Q: What does r²SCAN+D3(BJ) give for 3R-CCl2Lu2 ([1-100] axis strained by +2%, remaining dimensions unchanged) (remark: doubtful)?
A: The hole mass (harmonic mean over directions) is 1.008 m_e.

Q: What does PET-MAD-S 1.6 (machine-learned potential) give for CuTe2Ti6 [P-62m, #189]?
A: The formation energy is -0.42 eV per atom.

Q: What does PET-MAD-S 1.6 (machine-learned potential) give for Ca3O6W [P21/c, #14] (under 4.5 GPa)?
A: The volume is 12.4 Å³ per atom.
Experiment gives Ca3O6W (P21/c) at ambient pressure a volume of 12.91 Å³/atom (diffraction).

Task: estimate the r²SCAN-L result for C3Sc4 [I-43d, #220] ((110) in-plane biaxial strain of -2.4%, no out-of-plane cell relaxation).
Answer: theoretical band gap 0.32 eV

Q: What does HISS give for FeSiZr [P4/nmm, #129]?
A: The bulk modulus is 156 GPa.

Q: What does DFT-r2SCAN give for Co2PdSi2 [P4/mbm, #127]?
A: The lattice constant a is 6.628 Å, the lattice constant c is 2.626 Å, the density is 8.074 g/cm³ and the mean distance to the nearest neighbour is 2.378 Å.

Q: What does DFT-HSE06 give for AgNi2SbTe4 [I-42m, #121] (remark: doubtful: it relaxed to a cell whose proportions differ from the given one's by over 8%)?
A: The theoretical band gap is 0.00 eV.

Q: What does DFT-PBEsol give for Ni2Pd [P2/m, #10]?
A: The theoretical band gap is 0.00 eV.

Task: estimate the DFT-PBEsol result for Mo2Ga2C [P63/mmc].
Answer: volume 14.2 Å³ per atom

Q: What does rev-vdW-DF2 give for W3Se4STe [Cm]?
A: The theoretical smallest direct gap is 1.538 eV.

Q: What does DFT-HSE06 give for Cr2NbO8V [Pmmm, #47] (using the Ti2NbVO8 cell parameters)?
A: The largest spin moment on one atom is 2.849 μB.

Task: estimate the PET-OMat-S (machine-learned potential) result for GdY2Zn6Al6 [Fmmm].
Answer: shear modulus (Hill average) 45.40 GPa, Young's modulus (Hill average) 114.0 GPa, Poisson's ratio (Hill average) 0.256, longitudinal speed of sound in a polycrystal 5.120 km/s, transverse speed of sound in a polycrystal 2.932 km/s and elastic Debye temperature 365.8 K

Q: What does DFT-HSE06 give for FeNi3PdRe3 [P4mm, #99]?
A: The magnetic moment is 0.60 μB per atom.

Task: estimate the DFT-r2SCAN result for Al2Bi2Li4S5Se3 [P1, #1].
Answer: electron effective mass 0.54 electron masses

Task: estimate the G0W0+BSE result for H6PdRb2 [Fm-3m, #225] (-0.5% equibiaxial strain in (001)).
Answer: binding energy of the lowest direct exciton 1.355 eV and refractive index at 589 nm with excitons 1.768

Task: estimate the DFT-PBEsol result for Ag2GaInLa4 [R-3m, #166].
Answer: density of states within about 0.2 eV of the Fermi level 1.109 states/eV per atom

Q: What does DFT-PBEsol give for O2Si [C2/m, #12]?
A: The theoretical band gap is 5.71 eV.
Experimentally, O2Si (amorphous, fused silica) has a band gap of 9.0 eV (298 K).

Task: estimate the DD-RSH-CAM result for Al3GaP2Sb2 [Amm2, #38] (ε_[001] = -1%, uniaxial).
Answer: theoretical band gap 1.14 eV

Task: estimate the MACE-MPA-0 (machine-learned potential) result for As2CoLaNi [P4/nmm, #129].
Answer: shear modulus (Hill average) 45.67 GPa, Young's modulus (Hill average) 121.3 GPa, elastic constant C11 194.9 GPa, elastic constant C12 65.82 GPa, elastic constant C13 88.60 GPa and elastic constant C33 180.8 GPa

Q: What does SG4 give for Pb4CdSe2Te3 [R3m]?
A: The hole mass (harmonic mean over directions) is 0.568 m_e.

Q: What does DFT-PBEsol give for Fe2AlB2 [Cmmm] (+0.8% biaxial strain in the (001) plane)?
A: The longest distance from Al to its first shell of neighbours is 2.285 Å and the strain normal to the (001) plane is -0.680 %.

Task: estimate the DFT-PBEsol result for WPd3Cu2 [P4/mmm] (+2% biaxial strain in the (001) plane, other dimensions held).
Answer: density of states within about 0.2 eV of the Fermi level 0.578 states/eV per atom, energy relative to the unstrained cell 14.80 meV/atom and mean in-plane stress, positive in tension 8.177 GPa

Q: What does DFT-r2SCAN give for spinel CoFe2O4?
A: The formation energy is -1.48 eV per atom.
In experiments on it, the formation enthalpy is -1087.8 kJ/mol.

Q: What does SevenNet-0 (machine-learned potential) give for Ir6MnTi [P-6m2, #187]?
A: The volume is 14.3 Å³ per atom.

Q: What does SevenNet-l3i5 (machine-learned potential) give for Ni3Cu6Sn2Bi [P3m1]?
A: The formation energy is 0.06 eV per atom.

Task: estimate the MS1 result for W2NbGe2 [P4/mbm] (on the lattice of Hf2NbGe2).
Answer: density of states within about 0.2 eV of the Fermi level 0.842 states/eV per atom

Q: What does PET-OMat-S (machine-learned potential) give for AlCu2W [P4/mmm, #123] (remark: without LO-TO splitting)?
A: The highest zone-center phonon is 292 cm⁻¹.

Task: estimate the DFT-PBEsol result for Cu2IrMn3Si6 [C2/m, #12].
Answer: bulk modulus 214 GPa

Q: What does BLYP give for CdMg4S6Zn [P2/m, #10]?
A: The volume is 19.0 Å³ per atom.

Q: What does PET-OMat-S (machine-learned potential) give for Co2CuNi [P21/m, #11]?
A: The lowest optical phonon at the zone centre (negative if imaginary) is 83.70 cm⁻¹.

Task: estimate the DFT-PBEsol result for InSc5SnZr [Amm2, #38].
Answer: formation energy -0.39 eV per atom

Q: What does DFT-PBEsol give for Cu2Nb [I4/mmm, #139]?
A: The elastic Debye temperature is 365.9 K.